Simulation summary

When CaZr2Ni2 in I4/mmm (on the lattice of CaZr2Ir2) is calculated with HISS, the computed Eg is 0.00 eV.
We ran r²SCAN on La2NaNbO6 in R3 and found that its ΔHf is -3.24 eV atom⁻¹.
We ran r²SCAN on Al4GaPSb4 in R3m ((0001) biaxial strain, ε∥ = +3%, ε⊥ = 0) (remark: without LO-TO splitting) and found that its highest-frequency Γ mode without LO–TO splitting is 407 cm^-1.
When Al2La2S in R-3m is calculated with PET-MAD-S 1.6 (machine-learned potential) (remark: without LO-TO splitting), the highest-frequency Γ mode without LO–TO splitting is 380 cm^-1.
When BiCaSe3 in C2/m is calculated with TASK, the computed smallest valence-to-conduction band gap at the same k-point is 2.060 eV.
We ran LDA on β-CN2Sr in R-3m (under 2 GPa pressure) and found that its directional harmonic mean hole mass ⟨1/mh*⟩⁻¹ is 0.836 m_0.
We ran PET-MAD-S 1.6+D3(BJ) (machine-learned potential) on BiSb3Se6 in Pm and found that its ΔHf is -0.33 eV atom⁻¹.
When F6In2MnZn in Fm-3m (+1% (110) biaxial strain) is calculated with HSE06, the density ρ is 5.115 g/cc, the average nearest-neighbor distance is 2.254 Å, the smallest first-neighbour distance of indium is 2.946 Å, the longest In–X distance (X = first-shell neighbor) is 3.020 Å and the ε⊥ (normal to the (110) plane) is -1.033 %.
Experimentally, SrF2 (Fm-3m) has a formation enthalpy of -1215 kJ/mol (298 K). We ran PBEsol on cubic SrF2 in Fm-3m (started as Pnma) and found that its ΔHf is -3.96 eV atom⁻¹.
When GeLiPSe in R3m is calculated with PET-OMat-S (machine-learned potential), the cell volume per atom is 22.1 Å³/atom.
We ran r²SCAN+SOC on BiPSc2 in P6_3/mmc (+1% (11-20) biaxial strain) and found that its density of states within about 0.2 eV of the Fermi energy is 0.484 states/eV per atom, its strain-induced change in total energy is 1.890 meV per atom and its ⟨σ∥⟩ (tension positive) is 1.235 GPa.
We ran PBEsol on H4LiNa3S4 in P1 (lattice parameters set to Na3LiH4Se4 values) and found that its lowest q = 0 optical phonon frequency ν_opt (minus sign if imaginary) is 65.33 cm^-1, its mean electronic dielectric constant ε∞ is 2.677 and its static refractive index n(0) averaged over directions is 1.636.
When CHf2In MAX phase is calculated with r²SCAN, the density of states within about 0.2 eV of the Fermi energy is 0.230 states/eV per atom.
As measured, Ga2Sc (Imma) has a volume of 18.06 Å³/atom (diffraction). When Ga2Sc in P6/mmm is calculated with OFR2, the cell volume per atom is 17.2 Å³/atom.
We ran PBEsol on AsK3Na6P2 in Immm and found that its cell volume per atom is 23.5 Å³/atom.
When FNaRaS in P4/nmm is calculated with HISS, the θD from the mean sound velocity is 235.0 K.
We ran HSE12 on IrPt10Rh in C2/m and found that its density of states within about 0.4 eV of the Fermi energy is 0.956 states/eV per atom.
When TiCo2Si in Fm-3m is calculated with r²SCAN-L, the cell volume per atom is 11.7 Å³/atom.
When AlOs6Si in P4/mmm is calculated with PBEsol (remark: without LO-TO splitting), the highest-frequency Γ mode without LO–TO splitting is 303 cm^-1.
When LaPdSi in I4_1md (+1.5% uniaxial strain parallel to [110]) is calculated with r²SCAN+SOC, the density of states within about 0.2 eV of the Fermi energy is 0.581 states/eV per atom, the strain-induced change in total energy is 1.309 meV per atom and the tension-positive uniaxial stress is 1.278 GPa.
When BaCu2MgO8V2 in P-3 is calculated with SCAN+rVV10, the cell volume per atom is 12.2 Å³/atom.
When AgAl2ITe3 in Cm is calculated with PBEsol, the electron band mass is 0.19 m_0.
When Zr3Sc3Ru2Pt4 in I4/mmm is calculated with HSE06, the cell volume per atom is 17.7 Å³/atom.
We ran HSE06 on K3La3S3Te2Se in Cm (remark: doubtful: it includes the strain energy of another functional's geometry) and found that its enthalpy of mixing ΔH_mix from the R3m end members KLaSSe and KLaSTe is 3.707 meV per atom.